DFT results

Rh3Cu (R-3m) by PET-OMAD-S (machine-learned potential) → volume 13.1 Å³/atom
Sc2Zr2SeS5 (No. 6) by DFT (PBEsol) → volume 21.4 Å³/atom
Y3Ga (Cmmm) by HSE06 hybrid DFT → volume 28.5 Å³/atom
GaAl3P3Bi (R3m) by HSE06 hybrid DFT → volume 22.9 Å³/atom
Mn (Pm-3n) by SevenNet-l3i5 (machine-learned potential) → volume 11.1 Å³/atom [experimental value: Mn (I-43m): volume 12.20 Å³/atom (diffraction)]
HfZnGa2 (No. 123) by PET-OMat-S (machine-learned potential) → volume 16.7 Å³/atom
InGaSe2 (P4/mmm) by optB88-vdW → volume 23.8 Å³/atom
TaMnCo2 (No. 225) by MACE-MPA-0 (machine-learned potential) → volume 13.2 Å³/atom
IrRh2In4 (No. 166) by DFT (PBEsol) → volume 18.1 Å³/atom
TaW4Mo (P21/m) by MACE-MPA-0 (machine-learned potential) → volume 16.3 Å³/atom
BeZn3Se2S2 (No. 35) by HSE06 hybrid DFT → volume 19.9 Å³/atom
Ir2RhS8 (P-1) by r2SCAN meta-GGA → volume 16.7 Å³/atom